Task: estimate the r2SCAN meta-GGA result for CoIr (space group P-6m2).
Answer: volume 13 Å³ per atom

Q: What does r2SCAN meta-GGA give for zeta-Ti₄N₃?
A: The volume is 11 Å³ per atom.

Task: estimate the r²SCAN+rVV10 result for tetragonal CuMg₂AlSe₄ (space group I4̄2m).
Answer: volume 24 Å³ per atom

Task: estimate the vdW-DF3-opt2 result for rhombohedral MgSb₂Te₄ (space group R3̄m).
Answer: volume 31 Å³ per atom

Q: What does r2SCAN meta-GGA give for cubic ScTaOs₂ (space group Fm3̄m)?
A: The volume is 16 Å³ per atom.

Task: estimate the HSE06 hybrid DFT result for monoclinic Ag₂ZnSiSe₂S₂ (space group C2).
Answer: volume 23 Å³ per atom

Q: What does r2SCAN meta-GGA give for hexagonal Zr₂Ni₁₂P₇ (space group P6̄)?
A: The volume is 12 Å³ per atom.
When it is measured, the volume is 11.93 Å³/atom (diffraction).

Task: estimate the r2SCAN meta-GGA result for monoclinic Zr₄N (space group P2/m).
Answer: volume 19 Å³ per atom

Task: estimate the r²SCAN+rVV10 result for monoclinic Ag₂HgGeTe₃Se (space group Cm).
Answer: volume 30 Å³ per atom

Q: What does r2SCAN meta-GGA give for orthorhombic ZrRh (space group Cmcm)?
A: The volume is 18 Å³ per atom.
In the lab, ZrRh (Pm-3m) shows a volume of 17.24 Å³/atom (diffraction).

Q: What does r²SCAN+rVV10 give for orthorhombic Zr₂Co₂Zn (space group Immm)?
A: The volume is 16 Å³ per atom.

Task: estimate the r2SCAN meta-GGA result for tetragonal LaAuSb₂ (space group P4/nmm).
Answer: volume 27 Å³ per atom
When LaAuSb2 (P4/nmm) is measured, the volume is 25.66 Å³/atom (diffraction).

Task: estimate the r²SCAN+U result for tetragonal Ba₂YFe₃O₈ (space group P4/mmm).
Answer: volume 13 Å³ per atom

Q: What does r²SCAN+U give for orthorhombic NiPt₃O₆ (space group Cmmm)?
A: The volume is 11 Å³ per atom.

Task: estimate the r2SCAN meta-GGA result for Ga2TeSe2 (space group Cc).
Answer: volume 27 Å³ per atom
When Ga2TeSe2 (I41md) is measured, the volume is 28.26 Å³/atom (diffraction).

Q: What does r2SCAN meta-GGA give for monoclinic Na₃InF₆ (space group P2₁/c)?
A: The volume is 13 Å³ per atom.

Task: estimate the r2SCAN meta-GGA result for Mg2SnSiAs4 (space group I-4).
Answer: volume 25 Å³ per atom

Task: estimate the r2SCAN meta-GGA result for Ca3IrO6 (space group P21/c).
Answer: volume 13 Å³ per atom

Task: estimate the r2SCAN meta-GGA result for orthorhombic PtSn₄ (space group Ccce).
Answer: volume 24 Å³ per atom
Measurements on it find a volume of 23.39 Å³/atom (diffraction).

Q: What does r²SCANh give for trigonal YSc₂N₃ (space group P3̄m1)?
A: The volume is 12 Å³ per atom.

Q: What does r2SCAN meta-GGA give for monoclinic Ag₂CdSnSeS₃ (space group Cm)?
A: The volume is 25 Å³ per atom.

Q: What does r2SCAN meta-GGA give for rhombohedral Ba₂Hf₇O₁₆ (space group R3̄)?
A: The volume is 13 Å³ per atom.

Q: What does r²SCAN+D4 give for monoclinic AsTeSe₄ (space group C2/m)?
A: The volume is 25 Å³ per atom.

Q: What does r2SCAN meta-GGA give for tetragonal YMn₂Si₂ (space group I4/mmm)?
A: The volume is 16 Å³ per atom.

Task: estimate the r2SCAN meta-GGA result for orthorhombic Y₂FeC₂ (space group Pnma).
Answer: volume 15 Å³ per atom

Task: estimate the r2SCAN meta-GGA result for rhombohedral Y₃CrO₆ (space group R3̄).
Answer: volume 13 Å³ per atom

Task: estimate the r2SCAN meta-GGA result for hexagonal AuCd₂ (space group P6₃/mmc).
Answer: volume 20 Å³ per atom

Q: What does r2SCAN meta-GGA give for monoclinic La₅Pt₂O₁₂ (space group C2/m)?
A: The volume is 15 Å³ per atom.

Q: What does HSE06 hybrid DFT give for rock-salt ScN (space group Fm-3m)?
A: The volume is 11 Å³ per atom.
When it is measured, the volume is 10.94 Å³/atom (diffraction).

Task: estimate the r2SCAN meta-GGA result for tetragonal Mo₅Ge₃ (space group I4/mcm).
Answer: volume 15 Å³ per atom

Task: estimate the r²SCAN+rVV10 result for In5Se5Cl (space group P21/m).
Answer: volume 26 Å³ per atom
In the lab, it shows a volume of 26.20 Å³/atom (diffraction).

Task: estimate the r2SCAN meta-GGA result for Ca2SiSe4 (space group Pnma).
Answer: volume 28 Å³ per atom